DFT results

1. B1 rubidium chloride, start: r²SCAN: GW (G₀W₀@r2SCAN) computed band gap 8.32 eV [experimental value: band gap = 8.2 eV (rocksalt, 80 K, direct, Γ15(3/2)-Γ1 interband threshold, optical absorption)]
2. RhBO3 (R-3c): GW (G₀W₀@r2SCAN) computed band gap 2.77 eV
3. PdPo2 (P-3m1): DFT-PBE computed band gap 0.00 eV
4. InGeHSe4 (P2): r2SCAN+rVV10 computed band gap 0.99 eV
5. SmCuO2 (R-3m): DD-RSH-CAM (remark: 4f levels left out) computed band gap 4.80 eV
6. scheelite hafnium germanate: DFT-HSE06 computed band gap 6.25 eV
7. cubic Laves phase YIr2: DFT-r2SCAN computed band gap 0.00 eV [experimental value: band gap = 0 eV (a metal, no gap)]
8. ordered Cs0.5K0.5Au (Fm-3m): DFT-HSE06 computed band gap 0.50 eV
9. Ra2IBrF2 (P4mm), start: r²SCAN: GW (G₀W₀@r2SCAN) computed band gap 6.85 eV
10. HgPt2S3 (I-4m2): DFT-HSE06 computed band gap 1.68 eV
11. LiAs3O4Cl2 (P1): DFT-HSE06 computed band gap 3.79 eV
12. Li3CuS2 (P-4m2): DFT-HSE06 computed band gap 3.38 eV
13. 2H-tungsten sulfoselenide (P63mc): DFT-r2SCAN computed band gap 1.26 eV [experimental value: WSeS (P3m1): optical gap = 1.84 eV (film, 1 layer, photoluminescence band centre)]
14. WAlGe (P3212): DFT-r2SCAN computed band gap 0.00 eV
15. NaLi3O (R3m): DFT-r2SCAN computed band gap 0.00 eV
16. CsNbS3 (P63mc): DFT-HSE06 computed band gap 1.12 eV
17. CdTc2O7S (P3m1): DFT-r2SCAN computed band gap 2.53 eV
18. K2Cu2HfTe4 (C222): DFT-HSE06 computed band gap 1.87 eV
19. Li2Ge4Te5 (P-3m1): r2SCAN+rVV10 computed band gap 0.62 eV
20. MgMoTe2Br2 (P3m1): rev-vdW-DF2 computed band gap 0.88 eV
21. AuGeAs2Te5 (P2/m): DFT-HSE06 computed band gap 0.21 eV
22. WS2 (Pnnm): DFT-HSE06 computed band gap 0.00 eV [experimental value: WS2 (2H, P63/mmc): band gap = 1.4 eV (bulk, indirect)]
23. CaCuTeI (P3m1): HSE06+D3 computed band gap 2.39 eV
24. Zr3Nb2Si3N (P63/mcm): DFT-r2SCAN computed band gap 0.00 eV
25. rubidium hexachloroantimonate(V) (RbSbCl6) (C2/c): DFT-HSE06 computed band gap 3.41 eV
26. ordered Ba0.5Sr0.5O (P63/mmc): DFT-HSE06 computed band gap 4.28 eV
27. Hg3Se2Br2 (Pmc21): HSE06+D3 computed band gap 0.75 eV [experimental value: Hg3Se2Br2 (phase not stated): band gap = 2.22 eV]
28. Mo2BTeSe4 (P-3m1): r2SCAN+D4 computed band gap 0.07 eV
29. RbAu(IO3)4 (C2): DFT-r2SCAN computed band gap 2.43 eV [experimental value: band gap = 2.5 eV]
30. boron nitride (BN) (R3m): DFT-HSE06 computed band gap 5.34 eV [experimental value: BN (h-BN, P63/mmc): band gap = 5.9 eV (approximate)]
31. KBiSe2 (R-3m): DFT-HSE06 computed band gap 1.71 eV [experimental value: band gap = 1.09 eV (powder, diffuse reflectance)]
32. RbMgHF2 (P4/mmm): DFT-HSE06 computed band gap 7.05 eV